PBEsol predicts that monoclinic ZrHfGe2O8 (P2, monoclinic) (shear strain of +3.38% between the [010] and [001] directions) (remark: doubtful) has a hole conductivity effective mass (directional harmonic mean) of 1.741 m0.
LDA gives monoclinic SnInAu (Cm, monoclinic) a V/N of 23.4 Å^3/atom.
PBEsol predicts that VNbO4 (Pmma) (spins alternating (010) planes) has a V/N of 16.8 Å^3/atom.
PET-MAD-S 1.6 (machine-learned potential) predicts that orthorhombic SrI2 (Pnma, orthorhombic) (-0.75% uniaxial deformation along [100]) has an energy relative to the unstrained structure of 0.176 meV atom⁻¹ and a uniaxial stress (tension positive) of -0.175 GPa.
PBEsol predicts that hexagonal MoP (P63/mmc, hexagonal) (initially NiAs-type) has an E_f of -0.71 eV/atom.
r2SCAN predicts that monoclinic Al6N5Sb (Cm, monoclinic) has a theoretical density of 3.837 g/cc, an average nearest-neighbor distance ⟨dNN⟩ of 1.953 Å, a lattice constant a of 12.44 Å, a unit-cell edge length b of 3.221 Å, a unit cell dimension c of 7.887 Å and an angle between the a and c axes of the conventional cell of 104.4 °.
HSE06@PBE predicts that monoclinic ordered Ga0.5Al0.5N (Cm, monoclinic) has a calculated bandgap of 4.01 eV.
PBEsol predicts that rhombohedral Ga2CoMn3V2 (R3m, rhombohedral) has a V/N of 11.6 Å^3/atom.
r2SCAN gives trigonal IrMo (P-3m1, trigonal) a near-Fermi-level density of states (DOS, window half-width ≈ 0.2 eV) of 0.865 states/eV per atom.
r2SCAN gives orthorhombic ordered W0.5Mo0.5C (Pmm2, orthorhombic) (+0.8% uniaxial deformation along [010]) a V/N of 10.5 Å^3/atom.
mBJ gives tetragonal Sc2O2Se (I4/mmm, tetragonal) (pressurized to 10 GPa) a hole conductivity effective mass (directional harmonic mean) of 0.521 m0.
SCAN gives δ-TiN (+1.6% equibiaxial strain in (111)) a near-Fermi-level density of states (DOS, window half-width ≈ 0.2 eV) of 0.408 states/eV per atom and a ⟨vF⟩ of 7.237 10⁵ m/s.
GFN1-xTB (tight binding) gives tetragonal ordered Ge0.5Si2.5N4 (I-4, tetragonal) (+1% equibiaxial strain in (110)) a calculated bandgap of 4.49 eV.
r2SCAN+rVV10 gives orthorhombic MoGe2 (uniaxial [001] strain of +3%, laterally clamped) a near-Fermi-level density of states (DOS, window half-width ≈ 0.4 eV) of 0.138 states/eV per atom.
PBE+D3 gives trigonal Al3P2As (P3m1, trigonal) (keeping the Ga3P2As lattice) (remark: without LO-TO splitting) a highest Γ-point phonon frequency of 436 cm-1.
PET-OMat-S (machine-learned potential) gives rhombohedral Zr3Si3N8 (R3, rhombohedral) (remark: without LO-TO splitting) a highest Γ-point phonon frequency of 889 cm-1.
B3PW91 predicts that trigonal ordered Cd0.5Hg0.5Te (P3m1, trigonal) has a calculated minimum vertical band gap of 0.959 eV.
PBEsol predicts that Cs2AuBiI6 (P4/mmm) has an E_f of -0.96 eV/atom.
PBEsol predicts that rhombohedral LiSbS2 (R-3m, rhombohedral) has a hole conductivity effective mass (directional harmonic mean) of 0.856 m0, a Voigt–Reuss–Hill shear modulus of 30.05 GPa, a Hill Young's modulus EH of 74.95 GPa, a second-order elastic constant C11 of 104.8 GPa and a second-order elastic constant C12 of 32.51 GPa.
PET-OMat-S (machine-learned potential) predicts that trigonal ordered GaTe0.5Se0.5 (P3m1, trigonal) (remark: doubtful: it includes the strain energy of another functional's geometry) has an E_f of -0.44 eV/atom.
WC gives rhombohedral FeRuBi2O6 (R3, rhombohedral) (remark: doubtful: the average over energy may be far from the value at the Fermi level itself, and can even change the other way) a near-Fermi-level density of states (DOS, window half-width ≈ 0.2 eV) of 0.653 states/eV per atom and a spin polarization near EF of 23.72 %.
GFN1-xTB (tight binding) gives cubic TiC (+1% uniaxial deformation along [001]) a lowest optical phonon frequency at Γ (imaginary shown as negative) of 350.3 cm-1.
rev-vdW-DF2 gives orthorhombic Cd2Sn2SeTe3 (Pmm2, orthorhombic) a near-Fermi-level density of states (DOS, window half-width ≈ 0.2 eV) of 0.217 states/eV per atom.
PET-OMat-S+D3(BJ) (machine-learned potential) gives hexagonal ordered InSe0.5S0.5 (P-6m2, hexagonal) a Voigt–Reuss–Hill shear modulus of 16.22 GPa, a Hill Young's modulus EH of 41.49 GPa, a second-order elastic constant C11 of 70.80 GPa, a second-order elastic constant C12 of 27.13 GPa, a second-order elastic constant C13 of 13.68 GPa and a second-order elastic constant C33 of 43.54 GPa.
PBE+D3 predicts that rhombohedral AlAuCl4 (R-3m, rhombohedral) has an E_f of -0.56 eV/atom.
LDA gives fcc Ta (remark: doubtful: the cell is unstable against strain in DFT) a second-order elastic constant C11 of 82.75 GPa, a second-order elastic constant C12 of 273.7 GPa and a second-order elastic constant C44 of 29.09 GPa.
PBE gives rhombohedral ordered In1.5Ga0.5O3 (R3, rhombohedral) a V/N of 12.4 Å^3/atom.
PBEsol predicts that cubic CrZr3N4 (Pm-3m, cubic) (keeping the HfZr3N4 lattice) has an average nearest-neighbor distance ⟨dNN⟩ of 2.269 Å and a mean distance d_avg of the 6 nearest atoms from the Cr site of 2.269 Å.
LDA gives monoclinic ordered Ta0.25Nb0.75Bi (C2, monoclinic) a calculated bandgap of 0.00 eV.
GLLB-SC gives trigonal ZnCdMgO3 (P3m1, trigonal) (+0.75% uniaxial deformation along [1-100]) a CBM effective mass of 0.26 m0.
PBE predicts that tetragonal WIn2O6 (P42/mnm, tetragonal) (-2% equibiaxial strain in (001)) has a V/N of 12.4 Å^3/atom.
LDA gives tetragonal BeLiP (P4/nmm, tetragonal) (+1% equibiaxial strain in (001)) a V/N of 12.6 Å^3/atom. In the lab, unstrained BeLiP (P4/nmm) shows a volume of 13.15 Å³/atom (diffraction).